Computed values

## Pb3 S1 Se1 Te1 (C2/m)
PET-MAD-S 1.6 (machine-learned potential) results
average volume per atom: 30 Å³ per atom

## As1 Pd3 Pt1 (C2/m)
N12 results
average volume per atom: 16 Å³ per atom

## Al3 Cu1 Ru2 (P4/mmm)
r²SCAN results
average volume per atom: 13 Å³ per atom

## L12 ytterbium trialuminide
GGA-PBEsol results
average volume per atom: 18 Å³ per atom

## Co (cobalt) (Fm-3m)
GGA-PBEsol results
average volume per atom: 10 Å³ per atom
expt.: volume 11.13 Å³/atom (diffraction)

## Zr2Nb2Ta4Si3Ge (I4mm)
r²SCAN results
average volume per atom: 18 Å³ per atom

## CaCuAs (P-6m2)
SevenNet-0 (machine-learned potential) results
average volume per atom: 20 Å³ per atom

## Pb6 S3 Se4 Sn2 Te1 (Cm)
SevenNet-0 (machine-learned potential) results
average volume per atom: 29 Å³ per atom